Calculated properties

compound; symmetry; case; experiment; method; remark; result
(001)-oriented ScNbO4 surface; C2/m, #12; slab: large; -; r2SCAN; -; "adsorption energy of H2O calculated with the r²SCAN functional -0.70 eV; adsorption energy of NH3 calculated with the r²SCAN functional -0.77 eV; E_ads(H2O) − E_ads(NH3) (r2SCAN) 0.070 eV"
two-layer pseudowollastonite (CaSiO3); -; neutral missing Si atom (VSi); -; r2SCAN; -; ΔM_tot per vacancy 2 μ_B
Nd3GeTe2; Fddd, #70; -; -; r²SCAN+rVV10; 4f moments left out; total magnetic moment per atom 0.00 Bohr magnetons per atom
V4Ru5Zn; P4/mmm, #123; -; -; r2SCAN; -; "elastic shear modulus 110 GPa; Young's modulus of elasticity 286 GPa"
Sc4HfCN4; R-3m, #166; -; -; r2SCAN; the magnetic order is undecided; "maximum local magnetic moment 0.10 μ_B; magnetization 0.01 T; Fermi-level spin polarization magnitude 31 %; energetic preference for ferromagnetism over the lowest-lying alternative ordering 0.5 meV per magnetic atom"
CaSnF6; Fm-3m, #225; -; -; r²SCAN+rVV10; -; "elastic shear modulus 25 GPa; Young's modulus of elasticity 67 GPa"
monazite-type TbPO4; -; neutral missing Tb atom (VTb), Tb-rich; -; r2SCAN; -; formation energy 16.47 eV
Ag2In2Se3S; C2; -; -; DD-r²SCANH with spin-orbit coupling; -; calculated E_g 1.32 eV
AuCd3; P63cm; -; volume 20.38 Å³/atom (diffraction); r²SCAN+rVV10; -; volume per atom 20.4 Å³ per atom
Pb2ZrTiO6; I4mm, #107; Pb self-interstitial (Pb(i)); -; the study of a defect in DD-RSH-CAM (with r²SCAN's lattice and size correction); -; "donor level below the CBM (DD-RSH-CAM) 0.49 eV; DD-RSH-CAM depth of the defect's deepest level from the nearer band edge 1.90 eV"
Sc2GaTe; C2/m, #12; -; -; r2SCAN; -; "elastic shear modulus 30 GPa; Young's modulus of elasticity 77 GPa"
CrV(P2O7)2; P1, #1; -; -; r²SCAN+U+rVV10; -; formation energy -2.36 eV atom⁻¹
(0001)-oriented BaZr(PO4)2 surface; P-3m1, #164; -; -; r²SCAN+rVV10; about 2.2 eV more on a face of like energy; "electron affinity (semilocal DFT) 0.95 eV; ionisation potential from a semi-local functional 5.46 eV"
(221)-oriented Ti2IrB2 surface; Pnnm, #58; -; -; r2SCAN; -; vacuum work function 4.44 eV
(010)-oriented wurtzite-derived Zn2PN3 surface; -; -; -; r2SCAN; -; surface energy γ 1.59 J/m2
(001)-oriented SrAu2SnSe4 surface; I222, #23; -; -; HSE06, as a correction to r²SCAN+rVV10; the crystal distorts in a learned potential; "IP (HSE06, most stable facet) 5.65 eV; E_vac − E_C (HSE06) 4.45 eV"
Co2BeB2; P4/mbm, #127; -; -; r2SCAN; -; volume per atom 7.7 Å³ per atom
SrLaAlO4; P212121; -; -; r2SCAN; -; volume per atom 14.3 Å³ per atom
Sr3Ac2Sn4; P21/c, #14; -; -; r²SCAN+rVV10; -; "calculated E_g (direct) 0.42 eV; calculated band gap with SOC 0.36 eV"
Li2C2O4; P21/c, #14; -; -; r2SCAN; -; "energy of the self-trapped hole level above the valence band maximum 3.66 eV; self-trapping energy for holes 1.378 eV"
chalcopyrite AgInTe2; -; -; smallest direct gap 1.12 eV (300 K, absorption); HSE06; -; calculated E_g (direct) 0.99 eV
Ti3CrPt12; P4/mmm, #123; -; -; r2SCAN; -; volume per atom 15.0 Å³ per atom
ZnCN2; I-42d; interstitial H; -; r²SCAN, against HSE06's band edges; -; "position of the defect's donor level below E_CBM 2.27 eV; min(E_T − E_V, E_C − E_T) for the deepest defect level 2.27 eV; acceptor level above the VBM 2.62 eV; ΔE_form(H_i, q = +1) at the VBM -0.72 eV"
TlGa15N16; Im-3m; -; -; r²SCANh; -; volume per atom 9.6 Å³ per atom
δ-NbNi3; -; -; -; r2SCAN; -; "elastic shear modulus 84 GPa; Young's modulus of elasticity 225 GPa"
LiY3Ga2; P4/mmm, #123; -; -; r2SCAN; -; "density 4.82 g/cm3; energy relative to competing phases 122 meV atom⁻¹; cohesive energy 3.69 eV atom⁻¹; density of states at the Fermi energy 0.49 per eV per atom"
Ti5B6; Cmmm, #65; no spin; -; r²SCAN+rVV10; -; formation energy -0.97 eV atom⁻¹
Cu4MnTe4; I-42m; -; -; r2SCAN; -; formation energy -0.18 eV atom⁻¹
Y3Co4B4N3; I4/mmm, #139; -; -; r2SCAN; -; "elastic shear modulus 115 GPa; Young's modulus of elasticity 293 GPa"
B-type Lu2O3; -; Zn at an interstitial site (Zn(i)); -; the study of a defect (r²SCAN, against HSE06's band edges); -; "E_form (mid-gap Fermi level, growth conditions favoring the defect) 2.46 eV; interstitial formation energy at mid-gap (elemental reference) 2.46 eV"
NiPdSb6; C2/m; (10-1) surface, no spin; -; r²SCAN+rVV10; -; vacuum work function 4.65 eV
Li3InO3; P-31c, #163; -; Li3InO3 (P-3c1): density 4.4 g/cm³ (single crystal, X-ray density, X-ray diffraction); r2SCAN; -; "density 4.34 g/cm3; energy relative to competing phases 18 meV atom⁻¹; cohesive energy 4.18 eV atom⁻¹"